- NaZnSn (space group P4/nmm): DFT (PBE) energy of formation -0.12 eV/atom
- KNa(OCN)₂ (space group R3m): r2SCAN meta-GGA (remark: without LO-TO splitting) top optical phonon 2322 cm-1
- Li₂BeSe₂ (space group P4̄m2): r²SCAN+rVV10 (remark: without LO-TO splitting) top optical phonon 565 cm-1
- Bi₈GaB₂₃S₄₈ (space group P1): r²SCAN+rVV10 energy of formation -0.45 eV/atom
- Li₂Sb (space group Pmmn): r²SCAN, from the optical spectrum plasma energy of the free electrons 5.29 eV
- In₂TeBr (space group R3̄m): r²SCAN+rVV10 net moment 0.00 μB/atom
- Sr₂SnSe₄ (space group Ama2): r²SCAN+rVV10 density 4.80 g/cm³, energy above competing phases 13 meV/atom, cohesive energy 4.14 eV/atom
- TiNbRu₂ (space group Pm3̄m): DFT (PBEsol) density 9.64 g/cm³, states at Fermi level 0.82 per eV per atom
- NH₄GaBr₄ (space group Pnma): r2SCAN meta-GGA net moment 0.00 μB/atom
- Ho₃Mg₂P₄ (space group R3̄m), element: Mg: r2SCAN meta-GGA mean screening shift of Mg 2p3/2 0.66 eV
- Hg₄(BF₄)F (space group P1): optB86b-vdW net moment 0.00 μB/atom
- CoNiBeSi (space group P4₂/mmc): r2SCAN meta-GGA mean linear thermal expansion at 300 K in the full quasi-harmonic approximation by r2SCAN 9.9 10⁻⁶/K, share of the positive part of the expansion at 300 K that modes with a negative Grüneisen parameter cancel, by r2SCAN 0.0 %
- Mn₃AuZn (space group I4mm): r2SCAN meta-GGA net moment 0.73 μB/atom
- Ca₂InTe₂I₃ (space group P3m1): r²SCAN+rVV10 density 4.48 g/cm³, energy above competing phases 18 meV/atom, cohesive energy 3.45 eV/atom
- AgHg (space group P-6m2): r2SCAN meta-GGA density 12.84 g/cm³, cohesive energy 1.62 eV/atom, states at Fermi level 0.281 per eV per atom
- MgZnC (space group F4̄3m): r2SCAN meta-GGA volume 12.1 Å³/atom
- ThTiO₄ (space group P2₁/c): r2SCAN meta-GGA net moment 0.00 μB/atom
- α-germanium monoselenide (space group Pnma): r²SCAN+D4 holes' least distance to the next band, among the states near their edge 0.62 eV, hole mass in the lightest direction 0.66 mₑ, hole mass in the heaviest direction 1.65 mₑ, holes' distance to the next band at their edge 0.96 eV, mean electron mass within the layers 1.01 mₑ
- Sc3AsS2 (space group Immm): phonons alone in r²SCAN, at 300 K mean free path of electrons at 300 K in r2SCAN 5.4 nm
- CdSb7As (space group Cm), no spin: r²SCAN+rVV10 energy of formation 0.00 eV/atom
- SrPd2P2 (space group P4/mmm): DFT (PBEsol) phonon-limited resistivity at 300 K 27.0 μΩ cm
- Li₄Ba₃SrF₁₂ (space group Im3̄m): DFT (PBEsol) energy of formation -3.51 eV/atom
- RaTeCl₆ (space group R3̄m): r²SCAN+rVV10 net moment 0.00 μB/atom
- Ni₃CdZn₂ (space group P4/mmm): anisotropic Eliashberg theory in PBEsol superconducting temperature by anisotropic Eliashberg theory 0.0 K
- K₂Na₂CdP₂ (space group R3̄m): r²SCAN+rVV10 net moment 0.00 μB/atom
- Li2MnF5 (space group C2/c): r²SCAN+U volume 10.5 Å³/atom; vs experiment: volume 10.62 Å³/atom (diffraction)
- Al2WO6 (space group P312): r²SCAN+rVV10 computed Kane energy of the transition across the least direct gap 0.49 eV
- NaLiZn₂P₂ (space group P6₃mc): HSE06 hybrid DFT computed band gap 1.57 eV
- defect chalcopyrite HgAl₂Se₄ (space group I4̄): HSE06 hybrid DFT computed least direct gap 2.41 eV, computed band gap with spin-orbit coupling 2.27 eV
- CuN₃ (cuprous azide) (space group Cmcm): r2SCAN meta-GGA static permittivity 7.4; vs experiment: CuN3 (I41/a): static permittivity 9.3
- Tl₂Ag₂ThTe₄ (space group C2/m): r²SCAN+rVV10 energy of formation -0.69 eV/atom
- LuAuO₂ (space group P6₃/mmc): r2SCAN meta-GGA density 10.74 g/cm³, energy above competing phases 57 meV/atom, cohesive energy 5.78 eV/atom